DFT results

## CaNbP2 (R-3m)
PBEsol results
V/N: 18.7 Å³ per atom

## KO₄Cl (I-42m, No. 121)
r2SCAN results
V/N: 16.8 Å³ per atom
measured: KO4Cl (Pnma): volume = 14.80 Å³/atom (120 K, diffraction)

## SnCd3SSe3 (R3m), at 1 GPa
PBEsol results
V/N: 22.2 Å³ per atom

## Ca₂AuPd (P4/mmm, No. 123)
PBEsol results
V/N: 21.9 Å³ per atom

## Cu₂HgSnS₂Se₂ (Fmm2, No. 42)
r2SCAN results
V/N: 23.0 Å³ per atom

## WPt₃ (P6₃/mmc, No. 194)
MACE-MPA-0 (machine-learned potential) results
V/N: 15.4 Å³ per atom

## SrZn₄Pd (P-6m2, No. 187)
SevenNet-l3i5 (machine-learned potential) results
V/N: 19.1 Å³ per atom

## NbVO₅ (P4/nmm, No. 129), at 9 GPa
PBEsol+U results
V/N: 12.4 Å³ per atom

## Cd₃Hg₂S₄Te (Imm2, No. 44), +3% biaxial strain in the (100) plane
PBEsol results
remark: doubtful: it relaxed to a cell whose proportions differ from the given one's by over 8%
V/N: 27.5 Å³ per atom

## nickel monoaluminide (Pmmn, No. 59)
HSE06 results
V/N: 12.2 Å³ per atom
measured: NiAl (Pm-3m): volume = 11.96 Å³/atom (diffraction)

## Ba₄N₂Se (Cmcm, No. 63)
PBEsol results
V/N: 27.5 Å³ per atom

## ordered Cd₀.₅Hg₀.₅Se (P4/mmm, No. 123)
SevenNet-0 (machine-learned potential) results
V/N: 24.4 Å³ per atom

## BaTa2O6 (Pbam)
HSE06 results
V/N: 13.9 Å³ per atom

## AuIn (I4₁/amd, No. 141)
PET-OMAD-S (machine-learned potential) results
V/N: 19.7 Å³ per atom

## Ba₃Be₃AsP₂H₃ (R3, No. 146)
SCAN+rVV10 results
V/N: 17.6 Å³ per atom

## In₂Al₂N₃As (Pmm2, No. 25)
LDA results
V/N: 15.1 Å³ per atom

## alpha-stannous sulfide (Pnma, No. 62)
MACE-MPA-0 (machine-learned potential) results
V/N: 26.1 Å³ per atom
measured: volume = 24.19 Å³/atom (diffraction)

## ideal beta-cristobalite germanium(IV) oxide (Fd-3m, No. 227)
rigid-ion Morse (force field) results
V/N: 20.8 Å³ per atom
measured: GeO2 (P42/mnm): volume = 9.20 Å³/atom (diffraction)

## BaC2N2Se2 (C2/c)
PET-OMat-S (machine-learned potential) results
V/N: 24.6 Å³ per atom

## tantalum(IV) fluoride (I4/mmm, No. 139)
optB86b-vdW results
V/N: 13.1 Å³ per atom

## Cd4STe3 (R3m)
LDA results
V/N: 31.1 Å³ per atom

## Hf₂CrIn (P4/mmm, No. 123), +2.4% uniaxial strain along [100]
PET-OMat-S (machine-learned potential) results
V/N: 19.3 Å³ per atom

## MgHfF6 (C2/m)
PBEsol results
V/N: 15.8 Å³ per atom

## PdAu (C2/m)
MS-PBEl results
V/N: 15.8 Å³ per atom

## L12 ZrAl3 (Pm-3m), at 3 GPa
HISS results
V/N: 16.5 Å³ per atom
measured: ZrAl3 (I4/mmm) at ambient pressure: volume = 17.28 Å³/atom (diffraction)

## RbC₂O₂ (C2/m, No. 12)
PBEsol results
V/N: 16.7 Å³ per atom

## BaTiMnAs₂O (Pmmm, No. 47)
r2SCAN results
V/N: 19.8 Å³ per atom

## YSH (P6₃/mmc, No. 194)
PET-OMat-S (machine-learned potential) results
V/N: 15.2 Å³ per atom

## AgAl₅ (P1, No. 1)
MACE-MPA-0 (machine-learned potential) results
V/N: 16.7 Å³ per atom

## europium digermanide (I4/mmm, No. 139)
PBEsol results
V/N: 24.0 Å³ per atom

## Sc2AsBi (P63/mmc), at 1.5 GPa
SevenNet-0 (machine-learned potential) results
V/N: 23.3 Å³ per atom

## Nb₂Pt (I4/mcm, No. 140), +0.8% biaxial strain in the (001) plane
r2SCAN results
V/N: 17.9 Å³ per atom